Computed values

Zr2PtPdAl2 (P-6m2) by r2SCAN meta-GGA -> formation energy -0.89 eV/atom
TaIrSi (F-43m) by TPSS -> formation energy -0.63 eV/atom
WMo2Pt (Ama2) by OFR2 (remark: doubtful: it includes the strain energy of another functional's geometry) -> formation energy -0.07 eV/atom
MgTaI4 (R-3m) by DFT (PBEsol) (remark: doubtful: it includes the strain energy of another functional's geometry) -> formation energy -0.64 eV/atom
ZnSiN2 (P3m1) by DFT (PBEsol) -> formation energy -0.61 eV/atom
CsZnTlF4 (I4mm) by PET-MAD-S 1.6 (machine-learned potential) -> formation energy -2.56 eV/atom
Sr2Sn4SbAs3 (Cm) by HSE06 hybrid DFT -> formation energy -0.55 eV/atom
LaNbO4 (P4/nbm) by TPSS (remark: doubtful: it includes the strain energy of another functional's geometry) -> formation energy -3.16 eV/atom
Sc2InAlN4 (C2/m) by DFT (PBEsol) -> formation energy -1.25 eV/atom
Ga4SeSTe4 (P1) by DFT (PBEsol) -> formation energy -0.38 eV/atom
CaMg2Sb2 (P-3m1) by DFT (PBEsol) -> formation energy -0.73 eV/atom
GaP (P63/mmc) by HSE06 hybrid DFT (remark: doubtful: it includes the strain energy of another functional's geometry) -> formation energy 0.03 eV/atom; vs observed: GaP (F-43m): formation enthalpy -100 kJ/mol (298 K, thermochemical tables)
L12 Ni3Sn (Pm-3m) by HSE06 hybrid DFT -> formation energy -0.16 eV/atom; vs observed: Ni3Sn (P63/mmc): formation enthalpy -97.3 kJ/mol (298 K)
Ag2Au (I4/mmm) by AM05 -> formation energy -0.04 eV/atom
La2CoRh2Ni (C2/m) by r2SCAN meta-GGA -> formation energy -0.41 eV/atom
Ca2Ni3Sn (R-3m) by HSE06 hybrid DFT (remark: doubtful: it includes the strain energy of another functional's geometry) -> formation energy -0.26 eV/atom
Lu2CuAl3 (Cm) by r2SCAN meta-GGA -> formation energy -0.48 eV/atom
LuNbO4 (P2/c) by r2SCAN meta-GGA -> formation energy -3.43 eV/atom
PbCuAgGeS3Se (P1) by DFT (PBEsol) -> formation energy -0.31 eV/atom
CsK2LaI6 (R3) by DFT-LDA (remark: doubtful: it includes the strain energy of another functional's geometry) -> formation energy -1.76 eV/atom
ScTaO4 (C2/c) by r2SCAN+D3(BJ)-ATM (remark: doubtful: it includes the strain energy of another functional's geometry) -> formation energy -3.46 eV/atom
IrLiIn2 (Fm-3m) by DFT (PBEsol) -> formation energy -0.33 eV/atom
ordered AlP0.25As0.75 (P-4m2) by r2SCAN+D4 (remark: doubtful: it includes the strain energy of another functional's geometry) -> formation energy -0.64 eV/atom
Al5BiAs2Se3 (Pmm2) by MS1 -> formation energy -0.60 eV/atom